How well do first-principles methods describe brucite Mg(OH)2 (P-3m1)?

Longitudinal speed of sound: calculated: r²SCAN+rVV10 7.02 km/s | expt.: 6.33 km/s (Brillouin elastic constants); 6.054 km/s (Brillouin elastic constants)
Electronic dielectric constant: calculated: HSE06+D3 2.47; r²SCAN 2.51; r²SCAN, on the r²SCAN+rVV10 structure 2.53; r²SCANh 2.45; LDA 2.78; PBEsol 2.73; HSE06 2.41; PBE 2.6; PBE0 2.41; B3LYP 2.35; r²SCAN+D3 2.53; PBE+D3(BJ) 2.641; r²SCAN+rVV10 shifted to the HSE06 gap 2.43; HSEsol 2.5 | expt.: 2.5 (brucite, single crystal, along c, square of measured refractive index)
Formation energy: calculated: PBE0 -1.802 eV/atom; vdW-DF-cx -1.781 eV/atom; PET-OMat (a learned potential that was trained on PBE), at its own relaxed structure and not DFT's -1.733 eV/atom; LDA -2.107 eV/atom; BLYP -1.781 eV/atom; MACE-MPA-0+D3(BJ) (machine-learned potential) -1.95 eV/atom; revPBE+D3 -1.723 eV/atom; r²SCAN0 -1.904 eV/atom; PBE+D3(BJ) -1.785 eV/atom; r²SCAN -1.871 eV/atom; PBEsol -1.797 eV/atom; HSE06 -1.796 eV/atom; PBE -1.723 eV/atom; SevenNet-0+D3(BJ) (machine-learned potential) -1.838 eV/atom | expt.: -924.2 kJ/mol, or -1.916 eV/atom (formation enthalpy, 298 K, crystalline); -924.7 kJ/mol, or -1.917 eV/atom (formation enthalpy, trigonal, 298 K); -924.54 kJ/mol, or -1.9164 eV/atom (formation enthalpy, 298.15 K)
Transverse speed of sound: calculated: r²SCAN+rVV10 4.3 km/s | expt.: 3.749 km/s (Brillouin elastic constants)
C13: calculated: PBE0 8.6 GPa; BLYP 3.9 GPa; r²SCAN+D4 15.3 GPa; r²SCAN0 13.2 GPa; vdW-DF3-opt2 13.9 GPa; AM05 7.9 GPa; PBE 7 GPa; r²SCAN+D3 16.8 GPa; rev-vdW-DF2 12 GPa; optB88-vdW 13.2 GPa; LDA 22.9 GPa; revPBE+D3 15.3 GPa; PBEsol 13.7 GPa; r²SCAN 13.2 GPa | expt.: 12 GPa (brucite, trigonal, single crystal, 300 K, Brillouin scattering)
Lattice constant c: calculated: PBE 4.831 Å; PBE0 4.777 Å; vdW-DF2 4.918 Å; optB86b-vdW 4.667 Å; HSE06 4.797 Å; revTPSS 4.694 Å; vdW-DF3-opt2 4.646 Å; vdW-DF-cx 4.638 Å; r²SCAN 4.676 Å; PBEsol 4.579 Å; PBE+D3(BJ) 4.59 Å; LDA 4.442 Å; HSEsol 4.599 Å; rVV10 4.679 Å | expt.: 4.766 Å; 4.769 Å (brucite, 299 K, X-ray diffraction); 4.758 Å (C6 type (CdI2)); 4.783 Å (brucite, trigonal, 300 K, synchrotron powder X-ray diffraction)